Computed values

According to N12-SX, MgCdSSe (space group R3m) has a calculated bandgap of 2.47 eV.
According to HSE06, MgP<sub>2</sub>O<sub>6</sub> (space group P-31m, #162) (on the lattice of MgAs2O6) has a lowest q = 0 optical phonon frequency ν<sub>opt</sub> (minus sign if imaginary) of 174.7 1/cm.
According to HSE06+D3(BJ), Ta<sub>2</sub>Se (space group P4/nmm, #129) (-2.4% uniaxial strain along [110]) has an average volume per atom of 17.0 Å³/atom. As measured, unstrained Ta2Se (P4/nmm) has a volume of 18.67 Å³/atom (diffraction).
According to r2SCAN+D3(BJ), ordered PtS<sub>0.6</sub>SeTe<sub>0.4</sub> (space group P3m1, #156) has an a-axis length of 3.731 Å, a cell length c of 26.28 Å, a theoretical density of 9.024 g/cm^3, a ⟨d<sub>NN</sub>⟩ of 2.504 Å, a smallest first-neighbour distance of platinum of 2.444 Å and a distance from Pt to its farthest first-shell neighbor of 2.622 Å.
At the PBEsol level, Cu<sub>3</sub>Ni<sub>2</sub>Sr (space group P6/mmm, #191) shows a VRH shear modulus G of 51.11 GPa, a Hill-averaged Young's modulus of 133.2 GPa, a stiffness matrix element C11 of 156.2 GPa, a stiffness matrix element C12 of 79.48 GPa, a stiffness matrix element C13 of 83.71 GPa and a stiffness matrix element C33 of 222.8 GPa.
At the HSE06 level, Zn<sub>3</sub>WTi<sub>4</sub> (space group P4/mmm, #123) shows a density of states within about 0.2 eV of the Fermi energy of 0.488 states/eV per atom.
At the HSE06 level, ZrIn<sub>3</sub>Sc<sub>3</sub>Se<sub>8</sub> (space group R-3m, #166) shows a calculated bandgap of 0.47 eV.
According to DD-r2SCANH, AgKCsSb (space group P2<sub>1</sub>/m, #11) (-1.2% biaxial strain in the (001) plane) has a calculated bandgap of 2.00 eV.
According to MACE-MPA-0 (machine-learned potential), AgLuCs<sub>2</sub>Br<sub>6</sub> (space group Fm-3m, #225) has a polycrystalline longitudinal sound velocity of 2.566 km/s, a transverse sound velocity v<sub>t</sub> of the polycrystalline aggregate of 1.290 km/s and a Debye temperature from elastic constants of 130.0 K.
At the HSE06 level, ordered Na<sub>1.5</sub>Li<sub>0.5</sub>BeS<sub>2</sub> (space group Cm, #8) shows a calculated bandgap of 4.86 eV.
At the WC level, HfGa<sub>2</sub>MgO<sub>6</sub> (space group R3, #146) shows an average volume per atom of 10.7 Å³/atom.
At the r2SCAN+rVV10 level, B<sub>5</sub>PAsSb<sub>3</sub> (space group R3m, #160) shows an average volume per atom of 15.8 Å³/atom.
According to LDA, RhKF<sub>6</sub> (space group R-3, #148) has a magnetic moment per atom of 0.25 Bohr magnetons per atom.
According to PET-MAD-S 1.6 (machine-learned potential), LiNaGeF<sub>6</sub> (space group P312, #149) has an E<sub>form</sub> of -2.97 eV per atom.
At the PBEsol level, PbTlI<sub>3</sub> (space group I4/mcm, #140) (remark: without LO-TO splitting) shows a highest-frequency Γ mode without LO–TO splitting of 124 1/cm.
At the RPA@r2SCAN level, CuNa<sub>5</sub>O<sub>4</sub> (space group C2/m, #12) shows an E<sub>form</sub> of -1.30 eV per atom.
At the PET-OMAD-S (machine-learned potential) level, GaIn<sub>2</sub>N<sub>2</sub>As (space group P3m1, #156) shows an average volume per atom of 17.5 Å³/atom.
According to mBEEF, Y2PtPdP2 (space group P-6m2) has a calculated bandgap of 0.00 eV.
At the AM05 level, KAgMgS2 (space group P2/c) shows an electron effective mass of 0.46 m0.
According to rev-vdW-DF2, Pt5GaP (space group P4/mmm) (-1.5% uniaxial strain along [110]) has an average volume per atom of 15.2 Å³/atom.
According to r2SCAN+rVV10, Ni<sub>4</sub>La<sub>2</sub>AsPN<sub>2</sub> (space group Amm2, #38) has a density of states within about 0.4 eV of the Fermi energy of 0.638 states/eV per atom.
According to PBEsol, Al<sub>3</sub>Cu<sub>3</sub>SiSe<sub>8</sub> (space group P-4, #81) has an electron effective mass of 0.16 m0.
At the r²SCAN level, CuAlTe2 (space group R3m) (+4.5% uniaxial strain along [1-100], other dimensions held) shows a ⟨d<sub>NN</sub>⟩ of 2.600 Å, a smallest first-neighbour distance of copper of 2.582 Å and a distance from Cu to its farthest first-shell neighbor of 2.719 Å.
According to PBEsol, CuLi<sub>5</sub>O<sub>4</sub> (space group C2/m, #12) (-1.5% biaxial strain in the (100) plane) has an average volume per atom of 9.2 Å³/atom.
At the HSE06 level, GaHg<sub>2</sub>CuTeS<sub>3</sub> (space group P1, #1) shows an electron effective mass of 0.10 m0.
According to MACE-MPA-0 (machine-learned potential), AuLaO<sub>2</sub> (space group R-3m, #166) has an average volume per atom of 19.6 Å³/atom.
At the r²SCAN level, stannite-type CdCu<sub>2</sub>GeTe<sub>4</sub> (at 0.5 GPa) (remark: without LO-TO splitting) shows a highest-frequency Γ mode without LO–TO splitting of 225 1/cm.
According to M06-2X, Al<sub>2</sub>Ga<sub>2</sub>N<sub>3</sub>As (space group Cmm2, #35) has a calculated bandgap of 2.75 eV.
According to HSE06, Al<sub>3</sub>CoPt<sub>2</sub> (space group P4/mmm, #123) (+1.5% uniaxial strain along [110]) has an average volume per atom of 13.3 Å³/atom.
At the r2SCAN-L level, Pd2AuInSn (space group P3m1) shows a density of states within about 0.2 eV of the Fermi energy of 0.430 states/eV per atom.
According to PBEsol, CuTiSc (space group P4/nmm, #129) has a density of states within about 0.2 eV of the Fermi energy of 1.260 states/eV per atom, a VRH shear modulus G of 39.65 GPa, a Hill-averaged Young's modulus of 104.9 GPa, a stiffness matrix element C11 of 140.8 GPa, a stiffness matrix element C12 of 58.42 GPa and a stiffness matrix element C13 of 88.91 GPa.
At the PET-OMAD-S (machine-learned potential) level, SnCo<sub>2</sub>Si<sub>2</sub> (space group P-3m1, #164) shows a VRH shear modulus G of 52.67 GPa, a Hill-averaged Young's modulus of 142.0 GPa, a stiffness matrix element C11 of 198.7 GPa, a stiffness matrix element C12 of 119.2 GPa, a stiffness matrix element C13 of 111.4 GPa and a stiffness matrix element C33 of 352.8 GPa.